| compound | space group | system | method | remark | result | expt. |
|---|---|---|---|---|---|---|
| monoclinic C$_4$H$_3$As$_3$ | Pc, monoclinic | - | r2SCAN+D4 | doubtful | hole eff. mass (directional harmonic avg.) 2.962 m₀ | - |
| hexagonal YB$_2$ | P6/mmm, hexagonal | at the lattice parameters of NpB$_2$ | r2SCAN | - | average DOS within approximately ±0.4 eV of the Fermi level 0.372 states/eV per atom; VRH shear modulus G 164.7 GPa; E$_{VRH}$ 385.5 GPa; C$_{11}$ 432.1 GPa; C$_{12}$ 59.20 GPa; C$_{13}$ 106.1 GPa | - |
| tetragonal Mg$_3$TiRh$_4$ | P4/mmm, tetragonal | ε = +3.6% along [001], all other strain components zero | r2SCAN-L | - | average DOS within approximately ±0.2 eV of the Fermi level 0.406 states/eV per atom; axial stress under uniaxial loading (tensile positive) 6.359 GPa | - |
| 2H delafossite CuCrO$_2$ | - | ++−− spin pattern | PBEsol+SOC | - | maximum site-projected spin moment 2.812 μ_B; highest atom-resolved orbital moment m$_L$ in absolute value 0.030 μ_B; ΔE relative to the FM-initialised state -1.382 meV per Cr atom | CuCrO2 (R-3m): ordered moment = 2.8 μB (single crystal, for Cr, 5 K, neutron diffraction) |